DFT results

Formula; Space group; Case; Method; Remark; Result; experiment
manganese aluminium boride MAB phase; -; Pb substitutional on Al, with 20% lead; RPBE; -; "N(E) within ~0.4 eV of EF 0.593 states/eV per atom; DOS spin polarization near EF 13.45 %; net spin magnetisation per cell 4.59 μ_B; maximum local spin moment 0.524 μ_B"; -
ordered AlP0.75As0.25(010); Cm; 9.8-Å-thick slab; SCAN; doubtful: it includes the strain energy of another functional's geometry; surface energy γ 1.0 J/m^2; -
In2ScGaO6; R3; -; MACE-MPA-0 (machine-learned potential); -; E_f -2.2 eV/atom; -
MoVTi2Si8; C222; -; GGA-PBE; -; "N(E) within ~0.4 eV of EF 0.379 states/eV per atom; formation energy referenced to the F222 phases of TiMoSi4 and TiVSi4 -0.238 meV atom⁻¹"; -
ordered Mg0.25Cd0.75(111); Pm-3m; 10.3-Å-thick slab; GGA-PBE; -; "mean nearest-neighbor separation 3.143 Å; z_max − z_min of the slab's atomic positions 8.053 Å; shortest interatomic distance 3.139 Å"; -
In3GaAlSb5; R3m; (11-20) surface, 4.5 Å film; GGA-PBE; -; E_vac − E_CBM 3.7 eV; -
InAgTeSe; Pmm2; -; MACE-MPA-0 (machine-learned potential); -; "G_VRH 11.65 GPa; E_Hill 31.71 GPa; formation energy referenced to the P-4m2 phases of AgInTe2 and AgInSe2 5.034 meV atom⁻¹; polycrystalline Poisson's ratio ν (Hill average) 0.361; polycrystalline P-wave velocity 3.100 km s⁻¹; speed of sound (shear waves, polycrystal) 1.447 km s⁻¹"; -
tantalum(V) oxide(010); Pmmn; 6.6-Å-thick slab; HSE06@PBE; -; calculated E_gap 3.7 eV; bulk Ta2O5 (Amm2): band gap = 4.0 eV (powder, diffuse reflectance)
BiThSe(001); P4/nmm; 8.7-Å-thick slab; r²SCAN; -; calculated E_gap 0.0 eV; -
ScLuGa2O6; Cm; -; r²SCAN; -; me* 0.37 m_0; -
SnTiS4; C2/m; sheet, 1 monolayer; DFT-LDA; -; workfunction 6.5 eV; -
Pb2SnI6; P-3m1; neutral Sn vacancy, 36-atom cell; PBE+D3(BJ); -; "average nearest-neighbor outward relaxation at the defect site -0.052 Å; maximum displacement of a host atom from its unrelaxed position 0.164 Å"; -
W3AlC2; P63/mmc; In substituting for Al, 25% In; GGA-PBEsol; -; N(E) within ~0.4 eV of EF 0.611 states/eV per atom; -
Nb2WMo2; R-3m; (0001) surface, 13.8 Å film; GGA-PBE; doubtful: it includes the strain energy of another functional's geometry; surface energy γ 3.2 J/m^2; -
SnTiO4(100); I-4m2; 7.8-Å-thick slab; rigid-ion Morse (force field); -; surface energy γ 1.7 J/m^2; -
BiTlF4; P-421m; -; GGA-PBE; -; "a-axis lattice constant 5.777 Å; lattice parameter c 8.132 Å; ρ 5.989 g/cm3; mean nearest-neighbor separation 2.311 Å; average distance from Tl to its 6 nearest neighbors 2.840 Å"; -
C49-titanium disilicide(001); -; 10.6-Å-thick slab; DFT-LDA; -; N(E) within ~0.2 eV of EF 0.327 states/eV per atom; -
K2PtCl4; P4/mmm; neutral Pt vacancy, 28-atom cell; HSE06+D3(BJ)-ATM; -; "calculated widest band gap in the vicinity of the Fermi level 2.993 eV; calculated electronic gap between occupied and empty levels 0.000 eV; net spin magnetisation per cell 2 μ_B; maximum local spin moment 0.340 μ_B"; -
gallium(III) arsenide(110); -; 8.1-Å-thick slab; PBE0@PBE; -; valence band maximum below the vacuum level 5.7 eV; ionisation energy = 5.5 eV (zinc blende, single crystal, (110) face, cleaved in UHV)
KH2PO3Te; Cm; Ge substituting for P, 1 in 4; GGA-PBEsol; -; substitutional energy 1.5 eV; -
TaMoS4; P-6m2; P substituting for S (next to 3 Mo), 1 in 16; PBE+D3(BJ); -; substitutional energy 1.8 eV; -
ordered In0.6Ga0.4Sb; C2; -; SevenNet-l3i5 (machine-learned potential); -; E_f -0.1 eV/atom; -
α-cristobalite-like carbon dioxide(101); P41212; 9.9-Å-thick slab; r²SCAN; -; surface energy γ -0.1 J/m^2; -
AgCuZn2; P4/mmm; (110) surface, 6.4 Å film; WC; doubtful; N(E) within ~0.2 eV of EF 0.299 states/eV per atom; -